{"compound": "bcc Fe", "space_group": "Im-3m", "method": "PBEsol", "length of lattice vector a [Å]": 2.794, "volumetric mass density [g cm⁻³]": 8.503, "mean nearest-neighbour distance [Å]": 2.420, "minimum atomic pair distance r_min [Å]": 2.420, "measured": "a = 2.86 Å (α, bcc, 293 K), density 7.9 g/cm³ (bcc, 298 K)"}
{"compound": "BaGa2", "space_group": "P4/nmm", "system": "Zn dopant on a Ga site (site 2 of 2), 1 in 16", "method": "PBEsol", "length of lattice vector a [Å]": 4.575, "c-axis lattice parameter [Å]": 7.698, "average distance from the dopant site to its 4 nearest neighbors [Å]": 2.663, "atomic volume change ΔΩ/Ω_0 [%]": -0.388}
{"compound": "In3Ga2AlP6", "space_group": "P3m1", "system": "Ge dopant on a P site (site 3 of 6), 16.7% Ge", "method": "PBEsol", "length of lattice vector a [Å]": 3.982, "c-axis lattice parameter [Å]": 20.20, "average distance from the dopant site to its 4 nearest neighbors [Å]": 2.642, "atomic volume change ΔΩ/Ω_0 [%]": 1.615}
{"compound": "calcium magnesium silicide", "space_group": "Pnma", "method": "PBEsol", "length of lattice vector a [Å]": 7.386, "length of lattice vector b [Å]": 4.397, "c-axis lattice parameter [Å]": 8.233, "volumetric mass density [g cm⁻³]": 2.297, "mean nearest-neighbour distance [Å]": 2.836, "minimum atomic pair distance r_min [Å]": 2.722, "measured": "a = 7.475, b = 4.427, c = 8.315 Å (296 K, diffraction, on the paper's own axes)"}
{"compound": "In2PO5", "space_group": "P-1", "method": "PBE", "length of lattice vector a [Å]": 5.330, "length of lattice vector b [Å]": 6.456, "c-axis lattice parameter [Å]": 6.972, "measured": "a = 5.22, b = 6.322, c = 6.789 Å (crystal structure determination, on the paper's own axes)"}
{"compound": "FeB-type hafnium monosilicide", "method": "PBE", "length of lattice vector a [Å]": 6.897, "length of lattice vector b [Å]": 3.792, "c-axis lattice parameter [Å]": 5.245, "volumetric mass density [g cm⁻³]": 10.00, "mean nearest-neighbour distance [Å]": 2.590, "minimum atomic pair distance r_min [Å]": 2.470, "measured": "a = 6.889, b = 3.772, c = 5.223 Å (diffraction, on the paper's own axes), density 10.28 g/cm³ (X-ray)"}
{"compound": "Al2CS", "space_group": "R3m", "method": "PBEsol", "length of lattice vector a [Å]": 3.403, "c-axis lattice parameter [Å]": 18.90}
{"compound": "AlBN2", "space_group": "P-4m2", "system": "under -1.2% of biaxial strain in the (001) plane", "method": "LDA", "length of lattice vector a [Å]": 2.743, "c-axis lattice parameter [Å]": 4.134}